Simulation summary

Calculations on indium monotelluride (InTe) [P63/mmc, No. 194] with DFT (LDA) (remark: doubtful: it includes the strain energy of another functional's geometry) yield a formation energy per atom of -0.3 eV/atom. As measured, InTe (I4/mcm) has a formation enthalpy of -71.2 kJ/mol, or -0.369 eV/atom (298.15 K, direct synthesis in a calorimetric bomb).
Calculations on yttrium orthoaluminate (YAlO3) [Imma, No. 74] with DFT (PBEsol) yield a V/N of 10 Å3/atom. In the lab, YAlO3 (P63/mmc) shows a volume of 12.34 Å³/atom (diffraction).
With PET-OMAD-S (machine-learned potential), we obtain for Ir1 La1 P1 [I41md, No. 109] (-0.75% (110) biaxial strain) (remark: without LO-TO splitting) a highest phonon wavenumber at q = 0 (without LO–TO splitting) of 350 cm-1.
Calculations on Ge1 Si7 Sn2 [R3m, No. 160] (-1.5% (0001) biaxial strain) with DFT (r2SCAN) yield a strain component in the direction normal to (0001) of 0.637 %.
With PW91, we obtain for Bi1 Fe1 K1 La1 O6 [F-43m, No. 216] a largest atomic spin magnetic moment of 2.382 Bohr magnetons.
With DFT (LDA), we obtain for Zr3Ge3N8 [C2] (-0.5% biaxial strain in the (100) plane) a calculated energy band gap of 1.5 eV.
Calculations on Co3NiSi8 [Cmmm] with MACE-MPA-0 (machine-learned potential) yield a V/N of 13 Å3/atom.
With revTPSS, we obtain for C1 In1 Sn1 V1 [P3m1, No. 156] a near-Fermi-level density of states (DOS, window half-width ≈ 0.2 eV) of 0.683 states/eV per atom, a Fermi velocity averaged over the Fermi surface of 2.980 10⁵ m/s, a spin polarization P close to the Fermi level of 38.10 % and a largest atomic spin magnetic moment of 0.748 Bohr magnetons.
With DFT (r2SCAN), we obtain for Br2 Cl1 Cs1 Pb1 [P4/mmm, No. 123] (-0.8% (100) biaxial strain) an electron effective mass of 0.23 m0.
Calculations on Al1 As2 Ga3 P2 [Pm, No. 6] with PET-OMAD-S+D3(BJ) (machine-learned potential) yield a V/N of 21 Å3/atom.
With DFT (LDA), we obtain for S8 Ta3 W1 [Imm2, No. 44] a formation energy per atom of -1.4 eV/atom.
Calculations on a two-dimensional structure of S1 Se1 W1 (-1% equibiaxial in-plane strain) with DFT (PBEsol) (remark: doubtful) yield an EA of 3.3 eV.